Computed values

The (010) surface of W₃MoSi₈ [#71] (11.8 Å film) was studied in PBE, where its vacuum work function equals 4.47 eV.
Within r2SCAN, a neutral Ta monovacancy in TaNbN [#157] (27-atom cell) is found to have an average nearest-neighbor outward relaxation at the defect site of 0.052 Å and a largest host-atom relaxation distance of 0.158 Å.
Within r2SCAN, the (11-20) surface of Ca2N [R-3m] (7.1 Å film) is found to have a surface energy σ of 0.88 J m-2.
Within PBEsol, an As-on-Si substitution (next to 6 Co, 1 Ru and 6 Si) in Co₃RuSi₄ [#146] (1 in 16) (remark: doubtful) is found to have a density of electronic states g(E) within roughly 0.4 eV on either side of the Fermi level of 0.490 states/eV per atom and a spin polarization P close to the Fermi level of -18.08 %.
Within PBE, the (11-20) surface of HfNbCN [#160] (4.8 Å film) is found to have a vacuum work function of 3.71 eV.
A 2D slab of In₂TeSe [#8] (2 layers) was studied in optB88-vdW (remark: doubtful), where its ionization potential equals 5.31 eV.
Within HSE06, a neutral Ge monovacancy (site 3 of 3) in Ge₃Si₁₁ [#8] (56-atom cell) is found to have a net spin magnetisation per cell of 0.001 Bohr magnetons and a maximum site-projected spin moment of 0.000 Bohr magnetons.
Within PBEsol, the (001) surface of Ge2Si3 [C2/m] (16.0 Å film, hydrogen-capped) is found to have a calculated energy band gap of 0.85 eV.
Sc₃In₂AlN₆ [#12] was studied in revPBE (remark: doubtful: it includes the strain energy of another functional's geometry), where its E_form equals -1.01 eV per atom.
Within PBE, the (11-20) surface of SrCaSTe [#160] (6.6 Å film) is found to have an ionization potential of 4.04 eV.
Within r2SCAN, the (110) surface of germanium [#206] (7.4 Å film, hydrogen-capped) is found to have an ionization potential of 4.59 eV.
A (111) surface slab of copper (about 8 Å thick, with Al for the outermost Cu) was studied in LDA (VWN), where its density of electronic states g(E) within roughly 0.2 eV on either side of the Fermi level equals 0.314 states/eV per atom.
WMoCuAl₅ [#123] was studied in optB88-vdW, where its density of electronic states g(E) within roughly 0.4 eV on either side of the Fermi level equals 0.154 states/eV per atom.
A neutral Ru-on-Ir antisite in RuIrO4 [P-421m] (24-atom cell, from the pure elements) was studied in SCAN (remark: doubtful: it includes the strain energy of another functional's geometry), where its energy of formation equals -0.86 eV.
Within PBEsol, a C-on-As substitution (site 2 of 6) in InGa₅As₆ [#6] (1 in 24) is found to have a length of lattice vector a of 6.964 Å, a b-axis lattice constant of 4.001 Å, a cell parameter along the c axis of 9.861 Å, a ⟨d⟩ from the doped site to its 4 NNs of 2.034 Å and a relative change in mean atomic volume of -2.596 %.
Within PBE+rVV10L, Na₇W [#200] (remark: doubtful: it includes the strain energy of another functional's geometry) is found to have an E_form of 0.86 eV per atom.
Fe₄Co₆AlGa [#139] was studied in PBE, where its magnetic moment equals 1.63 Bohr magnetons per atom.
Within PBEsol, GaIn₃O₆ [#6] is found to have an average bond length from In to its 5 closest atoms of 2.169 Å.
Within SevenNet-0 (machine-learned potential), Li₆TaNb₂O₆ [#162] is found to have an atomic volume of 9.3 A^3/atom.
PdBi [#194] was studied in PBEsol, where its density of electronic states g(E) within roughly 0.4 eV on either side of the Fermi level equals 0.513 states/eV per atom.
Within PBE+D3(BJ), an Al-on-In substitution (site 3 of 3) in In₃GaS₄ [#156] (1 in 12) is found to have a substitution energy E_sub of -0.77 eV.
The (11-20) surface of Pb₃CdTe₄ [#166] (6.7 Å film) was studied in PBEsol, where its EA equals 4.34 eV.
The (110) surface of B2 ScRu (11.2 Å film) was studied in PBE, where its density of electronic states g(E) within roughly 0.2 eV on either side of the Fermi level equals 0.791 states/eV per atom.
Within PBEsol, FeNiHf2O6 [R3] (remark: doubtful) is found to have an E_form of -2.39 eV per atom.
Ag3Sb [Pmmn] was studied in PBEsol, where its atomic volume equals 18.6 A^3/atom. Experiment gives it a volume of 19.03 Å³/atom (diffraction).
The (100) surface of orthorhombic magnesium germanium nitride [#33] (11.1 Å film) was studied in LDA, where its calculated energy band gap equals 1.24 eV. Experimentally, MgGeN2 (Pna21) has a band gap of 4.28 eV (film, optical transmittance).
The (0001) surface of trigonal tellurium [#152] (13.9 Å film) was studied in HSE06, where its vacuum work function equals 4.79 eV. Measurements on Te (P3121) find a work function of 4.73 eV (thermal work function).
Within PBEsol, CuPt-ordered InGaSb2 [R3m] is found to have a length of lattice vector a of 4.465 Å, a cell parameter along the c axis of 21.94 Å, a density of 5.628 g cm⁻³, a ⟨d_NN⟩ of 2.693 Å and a closest atom–atom distance of 2.646 Å.
The (11-20) surface of InGaPAs [#160] (8.3 Å film) was studied in SCAN (remark: doubtful: it includes the strain energy of another functional's geometry), where its surface energy σ equals 0.62 J m-2.
Within PBEsol, a neutral Mo monovacancy in MoWO₆ [#99] (32-atom cell) is found to have an average nearest-neighbor outward relaxation at the defect site of -0.397 Å and a largest host-atom relaxation distance of 1.690 Å.
HfNbTa₄Si₁₂ [#23] was studied in SevenNet-l3i5 (machine-learned potential), where its polycrystalline transverse sound velocity equals 3.219 km/s and its elastic Debye temperature θ_D equals 434.7 K.
The (100) surface of PbFCl-type BaFCl (8.7 Å film) was studied in r2SCAN, where its ⟨d_NN⟩ equals 2.751 Å, its separation of the film's two opposite outermost atomic planes equals 6.655 Å and its closest atom–atom distance equals 2.527 Å.